Simulation summary

Formula, Space group, System, Functional, Remark, Result, experiment
SnSiS2Se2, C2, "neutral Si-on-Sn antisite, under +3% of biaxial strain in the (001) plane ({110} on the underlying tetragonal axes), 30-atom cell, from the pure elements", PET-MAD-S 1.6+D3(BJ) (machine-learned potential), -, E_f -0.37 eV, -
MnCoB2, Pmc21, -, DFT (PBEsol), -, volume 7.8 Å³/atom, -
bcc tantalum (001), -, t_film = 6.6 Å, DFT (PBEsol), -, electronic DOS in a window of about ±0.2 eV centered on the Fermi energy 1.277 states/eV per atom, -
AlCu, R-3m, "neutral Cu vacancy, 32-atom cell", DFT (PBEsol), "doubtful: the k-mesh, or the interpolation on it, may be too coarse", electronic DOS in a window of about ±0.4 eV centered on the Fermi energy 0.321 states/eV per atom, -
CoNiSi2 (100), Pmn21, t_film = 4.8 Å, DFT (PBE), -, average distance from each atom to its closest neighbor 2.244 Å; slab thickness between the outermost nuclei 3.059 Å; minimum nearest-neighbour distance 2.226 Å, -
zincblende gallium arsenide, F-43m, -, PBE+D3(BJ), -, polycrystalline shear modulus in the Voigt-Reuss-Hill approximation 40.52 GPa; Hill-averaged Young's modulus 101.2 GPa; C11 105.6 GPa; C12 47.66 GPa; C44 50.73 GPa; ν_VRH 0.248, "shear modulus = 46.6 GPa, Young's modulus = 119 GPa (single crystal), C11 = 118.1 GPa, C12 = 53.8 GPa (zinc blende, 300 K), C44 = 59.6 GPa (zincblende), Poisson's ratio = 0.29 (sphalerite)"
strontium hydride (311), Fm-3m, t_film = 10.6 Å, DFT (PBEsol), doubtful: it includes the strain energy of another functional's geometry, E_surf 0.79 J m-2, -
ScBi2FeO6, R3, -, DFT (PBEsol), not the ground state, ΔH_f -1.82 eV per atom, -
Pt3NiSi4, Pm, "Ga_Pt (site 1 of 3), 16.7% Ga doping", DFT (PBE), -, unit-cell edge length a 5.474 Å; lattice parameter b 3.626 Å; lattice parameter c 5.971 Å; avg. dopant–NN distance (10 neighbors) 2.659 Å; relative variation of the volume per atom 1.492 %, -
LiZn3, P63/mmc, "Cu_Li, on 1 of 6 sublattice sites", r2SCAN meta-GGA, doubtful, substitution energy 0.38 eV, -
Sr4MoRuO8, Cmmm, -, PET-MAD-S 1.6 (machine-learned potential), -, volume 13.8 Å³/atom, -
anatase-type zirconia (001), -, t_film = 8.0 Å, optB88-vdW, -, ionization potential (IP) 5.93 eV, -
WMo3S6Se2, P3m1, "neutral Mo vacancy (site 1 of 3), 36-atom cell", PBE+D3(BJ), -, average outward breathing displacement of the defect's nearest neighbours 0.053 Å; max. displacement of host atoms 0.079 Å, -
TaSi4C5, P3m1, -, TPSS, -, electronic DOS in a window of about ±0.4 eV centered on the Fermi energy 0.210 states/eV per atom, -
LiYSe2, R-3m, "Zr substituting for Y, 25% Zr", revPBE, "doubtful: the moment doesn't fit the electron count, so bands are partly filled on this k-mesh", net magnetic moment of the simulation cell (spin only) 0.655 μ_B; largest single-site spin moment (m_max) 0.373 μ_B, -
ordered Ca2Si0.5Ge0.5, P4/mmm, "As_Ge, on 1 of 4 sublattice sites", DFT (PBEsol), "doubtful: the moment doesn't fit the electron count, so bands are partly filled on this k-mesh", net magnetic moment of the simulation cell (spin only) 0.778 μ_B; largest single-site spin moment (m_max) 0.007 μ_B, -
FeNbO4, Cmmm, "(010) surface, 13.4 Å film", DFT (PBEsol), not the ground state, computed VBM–CBM gap 0.00 eV, "bulk FeNbO4 (phase not stated): optical gap = 2.05 eV (indirect, photoelectrolysis quantum efficiency)"
Ga2CO, P3m1, "V_O^0, 36-site supercell, all Δμ = 0 relative to the elemental phases", MACE-MPA-0 (machine-learned potential), -, E_f 3.60 eV, -
PtSTe, P-3m1, "Bi substituting for Te, 1 in 8", PBE+D3(BJ), -, electronic DOS in a window of about ±0.4 eV centered on the Fermi energy 0.427 states/eV per atom, -
WMo, Cmme, -, PET-OMAD-S (machine-learned potential), -, volume 15.5 Å³/atom, -
3R-gallium selenide, -, "Li_i^0, Ga-rich case, periodic cell with 28 atoms", PBE+D3(BJ), -, E_f -0.25 eV, -
ordered Sc0.6In0.2Al0.2N (010), Imm2, t_film = 4.5 Å, PET-OMat-S (machine-learned potential), -, E_surf 0.89 J m-2, -
CdZn5S3Se3, P3m1, -, MACE-MPA-0 (machine-learned potential), -, ΔH_f -0.72 eV per atom, -
rocksalt yttrium monoselenide (001), -, t_film = 8.5 Å, DFT (PBEsol), -, work function 2.64 eV, -
ordered AlP0.5Sb0.5, Ima2, "Si_P (site 2 of 2), on 1 of 8 sublattice sites", PET-MAD-S 1.6 (machine-learned potential), -, substitution energy 1.77 eV, -
L10 PdPt, -, -, DFT (PBE), -, enthalpy of mixing ΔH_mix with respect to pure Fm-3m platinum and Fm-3m palladium -29.91 meV/atom, -
Heusler Co2FeSi (110), -, t_film = 4.0 Å, DFT (PBE), -, electron spin polarization in an energy window around E_F -34.67 %; largest single-site spin moment (m_max) 2.921 μ_B, -
ordered Na0.5Li0.5NbO3, R3, -, DFT (PBEsol), -, density 4.352 g/cm^3; average distance from each atom to its closest neighbor 1.962 Å; unit-cell edge length a 5.273 Å; lattice parameter c 14.82 Å; average distance between Na and its 6 nearest neighbours 2.358 Å; average distance between Li and its 6 nearest neighbours 2.239 Å, -
ThCo2As2, -, "thin (100)-oriented layer, about 8 Å thick, orientation given in the ordered crystal's axes, with nickel in place of the outermost cobalt", DFT-LDA, -, work function 4.34 eV, -
WTi3Se5Te2S, P3m1, -, optB88-vdW, doubtful: it includes the strain energy of another functional's geometry, mixing energy relative to WTi3Se5Te3 and WTi3Se5S3 in the P3m1 structure 16.98 meV/atom, -
MoW2Se3Te3, Cm, -, DFT-LDA, doubtful, electron band mass 0.54 m_e, -
ordered Li2TiSi0.5Ge0.5O5, P-4m2, -, DFT (PBE), doubtful: it includes the strain energy of another functional's geometry, ΔH_f -2.50 eV per atom, -